fcc Ir (space group Fm-3m)
functional: r2SCAN meta-GGA
volume: 14.2 Å³/atom
expt.: volume 14.15 Å³/atom (diffraction)

SrNi2C2 (space group Pm)
functional: r2SCAN meta-GGA
density: 5.71 g/cm³
energy above competing phases: 41 meV/atom
cohesive energy: 5.37 eV/atom
states at Fermi level: 0.26 per eV per atom